CoCuPt6 [P4/mmm] by r2SCAN + SOC => magnetic anisotropy constant 0.013 MJ/m³, magnetic anisotropy energy 0.0096 meV per magnetic atom
CsSnPS4 [Pnma] by r2SCAN + SOC => undoped Seebeck coefficient (900 K) -107 μV/K
Co2IrNi [P2/m] by r2SCAN + SOC => orbital moments (spins along [0.45 0 1], Ni) 0.028 μB, orbital moments (spins along [0.45 0 1], Ir) 0.074 μB, orbital moments (spins along [1 0 −0.16], Ni) 0.046 μB, orbital moments (spins along [1 0 −0.16], Ir) 0.079 μB
PbSe (111)/Ag3AsS4 (010) heterojunction by r2SCAN+rVV10 with HSE06 band edges (remark: this method missed its lab check) => conduction offset (film less substrate) 0.12 eV
In3IrY8 [P6_3mc] by DFT-r2SCAN => field gradient Vzz (Ir) 9.38 ×10²¹ V/m², field gradient's asymmetry (Ir) 0.00, quadrupole coupling size (Ir) 185 MHz, highest NQR line (Ir) 92.5 MHz
Al2CoFe2Hf2Ir [P-4m2] by DFT-r2SCAN => field gradient Vzz (Ir) 1.85 ×10²¹ V/m², field gradient's asymmetry (Ir) 0.00, quadrupole coupling size (Ir) 36.5 MHz, highest NQR line (Ir) 18.2 MHz
amorphous Al0.8Dy0.2O1.5 on a Ge substrate by DFT-r2SCAN (remark: a learned potential made the glass; this method failed its lab check) => insulator density 4.240 g/cm³, insulator's optical permittivity 2.916
AlCa3 [Pnma] by DFT-r2SCAN => resistivity times mean free path along worst axis 210 ×10⁻¹⁶ Ω m²
NaCl-type ILi by vdW-DF3-opt2 (remark: without LO-TO splitting) => top optical phonon 151 cm⁻¹ [lab value: ILi (Fm-3m): highest zone-centre phonon = 144 cm⁻¹ (film, far-infrared transmission)]
GePdSe [Pca2_1] by DFT-r2SCAN => field gradient's asymmetry (Se) 0.15
Mn3NiZr2 [R-3m] by DFT-r2SCAN => spin wave stiffness 453 meV Å², exchange stiffness 14 pJ/m
GaO5Ra3 [I4/mcm] by DFT-HSE06 => sizes of the largest moments within atomic spheres (O) 0.84 μB